When barium indium vanadium fluoride (BaInVF6) in P3m1, no. 156 is calculated with r2SCAN+D3(BJ), the largest spin moment on one atom is 1.633 μB. When a neutral barium self-interstitial (Ba_i) in BaSrGeO4 in P21/m, no. 11 (28-atom cell) is calculated with HSE06 hybrid DFT, the theoretical widest gap near the Fermi level is 3.801 eV and the theoretical gap between filled and empty levels is 3.801 eV. When a (110) slab of V-Mo-Ir compound V4MoIr5 in P4/mmm, no. 123 (7.7 Å film) is calculated with HSE06 hybrid DFT, the work function is 4.9 eV. When a (001)-oriented slab of Sc3GeS2 (about 11 Å thick ({110} on the underlying cubic axes), with Al for the outermost Sc) is calculated with DFT (PBEsol), the work function is 4.6 eV. We ran DFT (PBEsol) on a cadmium dopant on a ruthenium site (Cd_Ru) in L12 NbRu3 (1 in 24) (remark: doubtful) and found that its substitution energy is 0.6 eV. We ran MS1 on Au substituting for Be (site 1 of 2) in MgBe2Te3 in Cc (1 in 12) and found that its theoretical widest gap near the Fermi level is 2.061 eV and its theoretical gap between filled and empty levels is 0.000 eV. When a palladium dopant on an arsenic site (Pd_As) (6-fold site) in arsenic(III) selenide in C2/m, no. 12 (1 in 12) is calculated with rVV10 (remark: doubtful: the moment doesn't fit the electron count, so bands are partly filled on this k-mesh), the net spin moment of the cell is 0.667 μB and the largest spin moment on one atom is 0.205 μB. We ran HSE06 hybrid DFT on SnPb2Ge2Si in Cm and found that its theoretical band gap is 0.0 eV. When the Fe-Ir-Ga compound FeIrGa in P-62m, no. 189 is calculated with r2SCAN meta-GGA, the lattice constant a is 7.158 Å and the lattice constant c is 2.840 Å. When AgMnTiS4 in Imma is calculated with vdW-DF2, the density of states within about 0.4 eV of the Fermi level is 0.580 states/eV per atom and the largest spin moment on one atom is 2.700 μB. When the Mg-Ir-Cu compound Mg4IrCu2 in R-3m, no. 166 is calculated with TASK, the density of states within about 0.2 eV of the Fermi level is 0.388 states/eV per atom. We ran r2SCAN meta-GGA on Sb substituting for Nb in cubic perovskite BaNbO3 in Pm-3m (1 in 8) (remark: doubtful: the k-mesh, or the interpolation on it, may be too coarse) and found that its density of states within about 0.4 eV of the Fermi level is 0.312 states/eV per atom. We ran PET-OMat-S (machine-learned potential) on a (100) slab of V-Ni compound VNi3 in Pmmn, no. 59 (8.1 Å film) and found that its surface energy is 2.3 J/m². When a neutral Si-on-Zn antisite (site 3 of 3) in Sr2Zn4GeSi3 in P-4m2 (30-atom cell, from the pure elements) is calculated with HSE06 hybrid DFT (remark: doubtful: it includes the strain energy of another functional's geometry), the defect formation energy is 0.6 eV. We ran HSE06 hybrid DFT on a (100) slab of Ba2SbSnP in P21/m, no. 11 (14.7 Å film) and found that its ionization potential is 3.0 eV. In experiments on undoped AgAlS2 (I-42d), the band gap is 3.13 eV (single crystal, room-temperature gap). When In substituting for Ag in AgAlS2 in P3m1 (1 in 9) is calculated with DFT (PBEsol), the theoretical widest gap near the Fermi level is 1.167 eV and the theoretical gap between filled and empty levels is 1.167 eV.